First-principles data

Within HSE06, LaHI2 [P6_3/mmc] is found to have a calculated bandgap energy of 4.0 eV.
RbMg2As2H [P3m1] was studied in r2SCAN, where its magnetic moment per atom equals 0.0 μB per atom.
BaAg4Te3 [P4/mmm] was studied in r2SCAN+rVV10, where its heat of formation equals -0.6 eV/atom.
I2O5 (iodine pentoxide) [Cmc2_1] was studied in r2SCAN+D4, where its heat of formation equals -0.2 eV/atom. Experiment gives I2O5 (P21/c) a formation enthalpy of -158.1 kJ/mol, or -0.2341 eV/atom.
Within r2SCAN+rVV10, KLiBe2F6 [P3] is found to have a calculated min. direct gap of 7.01 eV.
ThCu2P2 [P-3m1] (temperature: 300) was studied in r2SCAN, where its phonon thermal conductivity κph in the direction where it is highest, from the Boltzmann equation with r2SCAN at 300 K equals 10.75 W m-1 K-1, its isotopically pure average lattice thermal conductivity at 300 K (r2SCAN, BTE) equals 9.08 W m-1 K-1, its four-phonon scattering fraction for heat-carrying modes at 300 K from the Boltzmann transport equation with r2SCAN equals 34 % and its phonon MFP at 50% of cumulative κL at 300 K from the Boltzmann transport equation with r2SCAN equals 43.7 nm.
Within r2SCAN, Fr2NaAsI6 [Fm-3m] is found to have a mass density of 4.95 g/cc and an E_hull (compound itself excluded from the hull) of 39 meV per atom.
Ba2PdH5 [I4mm] was studied in r2SCAN, where its average volume per atom equals 16 A^3/atom.